Ca7Tl3N2 (Cmmm): theory against experiment

Volume: calculated: DFT-r2SCAN 24.49 Å³/atom; DFT-PBE 25.08 Å³/atom | expt.: 24.67 Å³/atom (diffraction)